DFT results

With r2SCAN+rVV10, we obtain for 3R graphite (carbon) (under an applied pressure of 4 GPa) an a of 2.450 Å, a cell length c of 9.352 Å, a ρ_calc of 2.462 g/cm³, an avg. NN distance r_NN of 1.414 Å, a minimum first-shell coordination distance d_min of C of 1.414 Å and a maximum first-shell bond length around carbon of 1.414 Å. Experiment gives C (graphite β, rhombohedral, R-3m) at ambient pressure a = 2.461, c = 10.061 Å (hexagonal axes). Experiment gives C (hexagonal diamond, P63/mmc) at ambient pressure a density of 3.51 g/cm³ (theoretical density).
With r²SCAN, we obtain for Mg1 Pt2 Sr1 Ti1 in I4̄m2 an a of 4.294 Å, a cell length c of 11.46 Å, a ρ_calc of 8.645 g/cm³ and an avg. NN distance r_NN of 2.761 Å.
Calculations on Co4 Si4 Ta1 Zr1 in Cmmm (-0.8% equibiaxial strain in (001)) with r²SCAN yield an a of 5.126 Å, a b-axis lattice constant of 9.542 Å, a cell length c of 5.192 Å, a ρ_calc of 8.111 g/cm³, an avg. NN distance r_NN of 2.322 Å and a minimum first-shell coordination distance d_min of Ta of 2.807 Å.
Calculations on Ag1 Ba2 Cu1 in R3m with r²SCAN yield an a of 4.637 Å, a cell length c of 25.12 Å, a ρ_calc of 4.749 g/cm³, an avg. NN distance r_NN of 3.042 Å, a minimum first-shell coordination distance d_min of Ba of 3.405 Å and a maximum first-shell bond length around barium of 3.412 Å.
With r2SCAN+D3(BJ), we obtain for Al3 Ga3 S3 Se2 Te1 in P31m an a of 6.449 Å, a cell length c of 8.082 Å, a ρ_calc of 3.833 g/cm³, an avg. NN distance r_NN of 2.405 Å, a minimum first-shell coordination distance d_min of Al of 2.347 Å and a maximum first-shell bond length around aluminum of 2.470 Å.
Calculations on Ag2 Mg1 S4 Si1 in I4̄2m with r²SCAN yield an a of 5.461 Å, a cell length c of 11.60 Å, a ρ_calc of 3.806 g/cm³ and an avg. NN distance r_NN of 2.281 Å.
With HSE, we obtain for CoGa2Se4 in I-42m an a of 5.464 Å, a cell length c of 11.36 Å, a ρ_calc of 5.034 g/cm³, an avg. NN distance r_NN of 2.433 Å, a minimum first-shell coordination distance d_min of Se of 2.431 Å and a maximum first-shell bond length around selenium of 2.448 Å.
With r²SCAN, we obtain for Ag1 Br4 Cs5 in I4/mmm an a of 5.203 Å, a cell length c of 36.84 Å, a ρ_calc of 3.636 g/cm³ and an avg. NN distance r_NN of 3.656 Å.
Calculations on Al1 Nb1 Ru3 Ti1 in Amm2 with r²SCAN yield an a of 3.097 Å, a b-axis lattice constant of 4.328 Å, a cell length c of 13.00 Å, a ρ_calc of 8.975 g/cm³ and an avg. NN distance r_NN of 2.631 Å.
Calculations on PbF4 in I4/mmm (+1.5% biaxial strain in the (001) plane) with rev-vdW-DF2 yield an a of 4.399 Å, a ρ_calc of 6.089 g/cm³, an avg. NN distance r_NN of 2.073 Å, a minimum first-shell coordination distance d_min of Pb of 1.988 Å, a maximum first-shell bond length around lead of 2.199 Å and a lattice strain Δd/d_0 of the (001) planes of -0.216 %. In experiments on unstrained PbF4 (SnF4 type, I4/mmm), a = 4.247, c = 8.03 Å. In experiments on unstrained PbF4 (tetragonal, I4/mmm), the density is 6.7 g/cm³ (298 K).
With r²SCAN, we obtain for K2Li2TiSe4 in C222 an a of 6.090 Å, a b-axis lattice constant of 13.27 Å, a cell length c of 6.059 Å, a ρ_calc of 3.091 g/cm³, an avg. NN distance r_NN of 2.671 Å and a minimum first-shell coordination distance d_min of K of 3.500 Å.
Calculations on diantimony pentoxide in Fdd2 with r²SCAN yield an a of 9.027 Å, a b-axis lattice constant of 18.26 Å, a ρ_calc of 5.313 g/cm³, an avg. NN distance r_NN of 1.913 Å, a minimum first-shell coordination distance d_min of Sb of 1.905 Å and a maximum first-shell bond length around antimony of 1.978 Å. Experimentally, Sb2O5 (C2/c) has a density of 6.7 g/cm³.
Calculations on wolframite indium orthotantalate in P2/c with HSE yield an a of 4.837 Å, a b-axis lattice constant of 5.798 Å, a cell length c of 5.164 Å, a ρ_calc of 8.253 g/cm³, an avg. NN distance r_NN of 1.960 Å and a β (conventional cell) of 91.36 deg. In the lab, it shows a = 4.829, b = 5.779, c = 5.159 Å (powder XRD, on the paper's own axes).
With r²SCAN, we obtain for As1 Sc2 Te1 in R3̄m an a of 3.982 Å, a cell length c of 20.04 Å, a ρ_calc of 5.294 g/cm³ and an avg. NN distance r_NN of 2.777 Å.
With r²SCAN, we obtain for Ba3 Ge1 O1 in Imma an a of 7.578 Å, a b-axis lattice constant of 10.80 Å, a cell length c of 7.579 Å, a ρ_calc of 5.362 g/cm³ and an avg. NN distance r_NN of 2.838 Å.
Calculations on Mg1 Rh5 in R32 with r²SCAN yield an a of 4.727 Å, a cell length c of 13.05 Å, a ρ_calc of 10.63 g/cm³, an avg. NN distance r_NN of 2.652 Å, a minimum first-shell coordination distance d_min of Mg of 2.688 Å and a maximum first-shell bond length around magnesium of 2.729 Å.
Calculations on zinc silicon nitride in R3̄m with r²SCAN yield an a of 2.821 Å, a cell length c of 14.91 Å, a ρ_calc of 5.889 g/cm³, an avg. NN distance r_NN of 1.986 Å, a minimum first-shell coordination distance d_min of Si of 1.915 Å and a maximum first-shell bond length around silicon of 1.915 Å.
With GGA-PBEsol, we obtain for wurtzite ZnSe in P63mc (at 1 GPa) an a of 3.960 Å, a cell length c of 6.510 Å, a ρ_calc of 5.424 g/cm³, an avg. NN distance r_NN of 2.429 Å, a minimum first-shell coordination distance d_min of Zn of 2.429 Å and a maximum first-shell bond length around zinc of 2.433 Å. As measured, ZnSe (wurtzite, P63mc) at ambient pressure has a = 4.01, c = 6.54 Å and a density of 5.26 g/cm³ (300 K).
Calculations on Cr6 N2 Pd1 Pt1 in Fm3̄m with r²SCAN yield an a of 7.613 Å, a ρ_calc of 9.656 g/cm³, an avg. NN distance r_NN of 2.061 Å, a minimum first-shell coordination distance d_min of Pt of 2.692 Å and a maximum first-shell bond length around platinum of 2.692 Å.
Calculations on cristobalite-type germanium oxide in P4₁2₁2 (+2% equibiaxial strain in (110)) with r²SCAN yield an a of 5.006 Å, a cell length c of 7.256 Å, a ρ_calc of 3.823 g/cm³, an avg. NN distance r_NN of 1.745 Å, a minimum first-shell coordination distance d_min of Ge of 1.745 Å and a maximum first-shell bond length around germanium of 1.747 Å. In the lab, unstrained GeO2 (phase not stated) shows a density of 4.228 g/cm³ (298 K). In the lab, unstrained GeO2 (α-cristobalite type, P41212) shows a = 4.99, c = 7.06 Å.
With r²SCAN, we obtain for Cu1 Ni1 Te1 in P4/nmm an a of 4.068 Å, a cell length c of 5.783 Å, a ρ_calc of 8.671 g/cm³ and an avg. NN distance r_NN of 2.558 Å.
Calculations on ordered HgSe₀.₈Te₀.₂ in R3m (uniaxial [0001] strain of -2.4%) with r²SCAN yield an a of 4.461 Å, a cell length c of 52.95 Å, a ρ_calc of 7.895 g/cm³, an avg. NN distance r_NN of 2.681 Å, a minimum first-shell coordination distance d_min of Se of 2.649 Å and a maximum first-shell bond length around selenium of 2.695 Å.
Calculations on ZnO in P3m1 (+1.2% biaxial strain in the (0001) plane) with HSE yield an a of 3.277 Å, a cell length c of 13.01 Å, a ρ_calc of 5.584 g/cm³, an avg. NN distance r_NN of 1.987 Å, a minimum first-shell coordination distance d_min of Zn of 1.983 Å and a maximum first-shell bond length around zinc of 1.990 Å. As measured, unstrained ZnO (P63mc) has a density of 5.66 g/cm³ (300 K).
With HSE06+D3, we obtain for InSe in C2/m (+1.5% biaxial strain in the (100) plane) an a of 11.46 Å, a b-axis lattice constant of 4.134 Å, a cell length c of 5.190 Å, a ρ_calc of 5.541 g/cm³, an avg. NN distance r_NN of 2.671 Å and a minimum first-shell coordination distance d_min of In of 2.671 Å. When unstrained InSe (rhombohedral, R3m) is measured, the density is 5.53 g/cm³.
Calculations on V2S in P4/nmm with r2SCAN+D3(BJ) yield an a of 3.064 Å, a cell length c of 8.812 Å, a ρ_calc of 5.378 g/cm³, an avg. NN distance r_NN of 2.396 Å and a mean separation ⟨d⟩ between sulfur and its 5 closest neighbors of 2.382 Å.
Calculations on ordered Ge₀.₁₂₅Si₀.₈₇₅ in Pmm2 with r²SCAN yield an a of 3.868 Å, a b-axis lattice constant of 7.734 Å, a cell length c of 5.457 Å, a ρ_calc of 2.739 g/cm³, an avg. NN distance r_NN of 2.358 Å and a minimum first-shell coordination distance d_min of Si of 2.351 Å.
Calculations on Al2 As5 B1 Ga1 In1 in Cm with HSE yield an a of 20.66 Å, a b-axis lattice constant of 3.919 Å, a cell length c of 5.583 Å, a ρ_calc of 4.759 g/cm³, an avg. NN distance r_NN of 2.327 Å and a β (conventional cell) of 105.6 deg.
Calculations on zinc metavanadate in Amm2 (+1% equibiaxial strain in (001)) with r²SCAN yield an a of 5.195 Å, a b-axis lattice constant of 5.433 Å, a cell length c of 9.547 Å, a ρ_calc of 3.244 g/cm³, an avg. NN distance r_NN of 1.747 Å and a minimum first-shell coordination distance d_min of V of 1.569 Å. Measurements on unstrained ZnV2O6 (C2) find a density of 4350 kg/m³.
Calculations on Ag1 In1 Sn1 in P2/m with GGA-PBEsol yield an a of 6.685 Å, a b-axis lattice constant of 3.086 Å, a cell length c of 6.779 Å, a ρ_calc of 8.414 g/cm³, an avg. NN distance r_NN of 2.964 Å and a β (conventional cell) of 105.5 deg.
Calculations on 4H-carborundum with r²SCAN yield an a of 3.077 Å, a cell length c of 10.07 Å, a ρ_calc of 3.225 g/cm³, an avg. NN distance r_NN of 1.884 Å, a minimum first-shell coordination distance d_min of C of 1.883 Å and a maximum first-shell bond length around carbon of 1.894 Å. As measured, it has a = 3.073, c = 10.053 Å (4H, 300 K, X-ray diffraction) and a density of 3.2 g/cm³ (4-layer polytype, ceramic, sintered, mixed 4H/6H, powder with 1.69 wt% O).
With HSE06+D3, we obtain for Br2 Ga1 I1 in P1̄ (under an applied pressure of 6 GPa) an a of 6.420 Å, a b-axis lattice constant of 6.367 Å, a cell length c of 7.162 Å, a ρ_calc of 5.426 g/cm³, an avg. NN distance r_NN of 2.338 Å and a minimum first-shell coordination distance d_min of Ga of 2.257 Å.
Calculations on ordered CaCuAs₀.₅Sb₀.₅ in P6̄m2 with r²SCAN yield an a of 4.305 Å, a cell length c of 8.093 Å, a ρ_calc of 5.164 g/cm³, an avg. NN distance r_NN of 2.708 Å, a minimum first-shell coordination distance d_min of Sb of 2.485 Å and a maximum first-shell bond length around antimony of 2.485 Å.